Formula & Symmetry & Case & Theory & Result & lab value \\
\hline
stannite-type CdCu$_{2}$SnTe$_{4}$ & - & antimony-for-cadmium substitution (Sb$_{Cd}$), 1 out of 5 & r2SCAN & a-axis length 6.277 Å; c-axis lattice parameter 12.48 Å; average distance from the impurity site to the 4 nearest atoms 3.004 Å; relative change in volume per atom 1.652 % & - \\
As$_{2}$BiSb & Pm, No. 6 & - & r2SCAN & a-axis length 4.467 Å; unit-cell parameter b 4.122 Å; c-axis lattice parameter 6.089 Å & - \\
MnP-type palladium monosilicide & - & gallium-for-palladium substitution (Ga$_{Pd}$), 1 out of 16 & r2SCAN & a-axis length 5.577 Å; unit-cell parameter b 3.483 Å; c-axis lattice parameter 6.128 Å; average distance from the impurity site to the 10 nearest atoms 2.700 Å; relative change in volume per atom 0.821 % & - \\
Al$_{3}$B$_{2}$Ga$_{3}$P$_{8}$ & R3m, No. 160 & silicon-for-gallium substitution (Si$_{Ga}$) (site 2 of 3), doped with 11.1% silicon & r2SCAN & a-axis length 3.698 Å; c-axis lattice parameter 73.50 Å; average distance from the impurity site to the 4 nearest atoms 2.249 Å; relative change in volume per atom -0.628 % & - \\
Mo$_{4}$TaTi$_{2}$W$_{2}$ & C2/m, No. 12 & - & r2SCAN & a-axis length 13.47 Å; unit-cell parameter b 3.163 Å; c-axis lattice parameter 7.105 Å; density 11.88 g/cc; mean nearest-neighbour distance 2.688 Å; conventional unit-cell parameter β 108.4 deg & - \\
monoclinic AlBi2ScO6 & P21/c, monoclinic & - & r2SCAN & a-axis length 5.446 Å; unit-cell parameter b 5.612 Å; c-axis lattice parameter 9.507 Å & - \\
β-indium monoselenide & - & - & rev-vdW-DF2 & a-axis length 4.049 Å; c-axis lattice parameter 17.01 Å & a = 4.005, c = 16.66 Å (beta polytype, hexagonal, single crystal, X-ray diffraction) \\
AlAu$_{2}$BaGa & Cmme, No. 67 & platinum-for-gold substitution (Pt$_{Au}$) (5-fold site), 1 out of 12 & PBEsol & a-axis length 6.554 Å; unit-cell parameter b 6.519 Å; c-axis lattice parameter 10.30 Å; average distance from the impurity site to the 5 nearest atoms 2.553 Å; relative change in volume per atom -0.534 % & - \\
BiOS$_{2}$Te & P4/nmm, No. 129 & - & r2SCAN & a-axis length 3.965 Å; c-axis lattice parameter 13.29 Å; density 6.621 g/cc; mean nearest-neighbour distance 2.463 Å; smallest interatomic separation 2.344 Å & - \\
Be17Zr2 & R-3m & Y substituting for Zr, 1 in 4 & r2SCAN & a-axis length 7.561 Å; c-axis lattice parameter 11.05 Å; average distance from the impurity site to the 19 nearest atoms 2.820 Å; relative change in volume per atom 2.040 % & - \\
MoNb$_{5}$Sn$_{2}$ & P-4m2, No. 115 & vanadium-for-niobium substitution (site 1 of 2), doped with 5% vanadium & r2SCAN & a-axis length 5.245 Å; c-axis lattice parameter 5.264 Å; average distance from the impurity site to the 14 nearest atoms 3.031 Å; relative change in volume per atom -0.768 % & - \\
InIr$_{4}$Se$_{8}$ & I-4m2, No. 119 & platinum-for-iridium substitution (Pt$_{Ir}$), 1 out of 8 & r2SCAN & a-axis length 7.538 Å; c-axis lattice parameter 10.66 Å; average distance from the impurity site to the 6 nearest atoms 2.531 Å; relative change in volume per atom 0.842 % & - \\